MACE-MPA-0 (machine-learned potential) gives LuNi2B2C (space group I4/mmm, no. 139) an average volume per atom of 10.5 Å3/atom.

DFT (PBE) predicts that Ti6GaPb (space group P-6m2, no. 187) has an average volume per atom of 17.6 Å3/atom.

DFT (PBEsol) predicts that Sr3MgCoO6 (space group R-3c, no. 167) (AFM, alternating (0001) planes) has a computed E_gap of 0.00 eV.

DFT (PBE) gives KLaCrO4 (space group Cmmm) (spins ferromagnetic) a length of lattice vector a of 5.469 angstrom, a unit-cell edge length b of 12.58 angstrom, a unit-cell edge length c of 5.472 angstrom, a mass per unit volume of 5.189 g/cm³ and a mean nearest-neighbour (NN) spacing of 2.099 angstrom.

DFT-LDA predicts that CsCl-type AuLi has an average volume per atom of 13.9 Å3/atom.

rev-vdW-DF2 predicts that h-BN (ε_biax = -1.5% in the (0001) plane) (remark: without LO-TO splitting) has a maximum zone-center phonon frequency (no LO-TO splitting) of 1430 cm⁻¹. In experiments on unstrained BN (hexagonal, AA' stacking, P63/mmc), the highest zone-centre phonon is 1367 cm⁻¹ (infrared spectroscopy).

DFT (PBE) predicts that Na2FeO4 (space group Cmcm, no. 63) (ε_biax = -0.8% in the (001) plane) has a computed E_gap of 0.63 eV.

rigid-ion Morse (force field) gives Ba2TiSnO6 (space group P4/mmm, no. 123) (ε_biax = +2% in the (100) plane) an average volume per atom of 13.8 Å3/atom.

r2SCAN+rVV10 predicts that BaFe2SnO6 (space group R3) has a total magnetic moment per atom of 0.00 μB per atom.

PET-OMAD-S (machine-learned potential) predicts that ordered Mg0.25Zn0.75Te (space group I-42m, no. 121) has an average volume per atom of 29.3 Å3/atom.

DFT (PBEsol) predicts that ordered NiP0.5As0.5 (space group C2/m, no. 12) has an average volume per atom of 13.0 Å3/atom.

CHGNet 0.3.0+D3(BJ) (machine-learned potential) gives 1T-HfSe2 (space group P-3m1) (remark: without LO-TO splitting) a maximum zone-center phonon frequency (no LO-TO splitting) of 213 cm⁻¹.

LDA+U gives half-Heusler DyPtBi an average volume per atom of 24.1 Å3/atom.

GFN1-xTB (tight binding) predicts that TaNbW2Se8 (space group Pmm2, no. 25) has an average volume per atom of 18.4 Å3/atom.

rigid-ion Morse (force field) predicts that SrTiO3 (space group P4mm, no. 99) ((001) biaxial strain, ε_∥ = +1.6%, ε_⊥ = 0) (remark: doubtful) has an E_strain of 6.946 meV per atom and a half-trace of the in-plane stress tensor (compression negative) of 5.510 GPa.

DFT (PBEsol) gives Ti5Al2C3 (space group R-3m, no. 166) (ε_biax = +0.5% in the (10-10) plane) a computed E_gap of 0.00 eV.

DFT (PBEsol) gives Mg2Zn2S3Se (space group P3m1, no. 156) a hole conductivity effective mass (directional harmonic mean) of 0.575 m_e.

rigid-ion Morse (force field) gives MgScAlO4 (space group R3m, no. 160) (under 4 GPa) (remark: without LO-TO splitting) a maximum zone-center phonon frequency (no LO-TO splitting) of 809 cm⁻¹. Experimentally, MgScAlO4 (alloy, R-3m) at ambient pressure has a highest zone-centre phonon of 840 cm⁻¹ (polarised Raman scattering).

PBE+D3(BJ) predicts that In2NAs (space group P-4m2, no. 115) has a min. optical phonon freq. at Γ (imag. as negative) of 69.16 cm⁻¹.

DFT (PBE) predicts that AgInPCl (space group P3m1, no. 156) (ε_biax = +3% in the (10-10) plane) has an E_strain of 9.816 meV per atom and a half-trace of the in-plane stress tensor (compression negative) of 1.696 GPa.

RPBE gives SnSi2O6 (space group C2, no. 5) (remark: doubtful) a hole conductivity effective mass (directional harmonic mean) of 3.148 m_e.

PBE+D3(BJ) gives WMo2ReS8 (space group P3m1, no. 156) (ε_biax = +0.75% in the (0001) plane) an ε_zz (z normal to the (0001) plane) of -0.338 %.

PBE0 gives ordered Cd0.2Zn0.8S (space group R3m, no. 160) a computed E_gap of 3.29 eV. As measured, Cd0.2Zn0.8S (alloy, F-43m) has a band gap of 3.25 eV (film, 190 nm, optical absorption).

DFT-LDA predicts that Cd2AuAg (space group Fm-3m, no. 225) (lattice parameters set to Mg2AuAg values) has a min. optical phonon freq. at Γ (imag. as negative) of 104.3 cm⁻¹.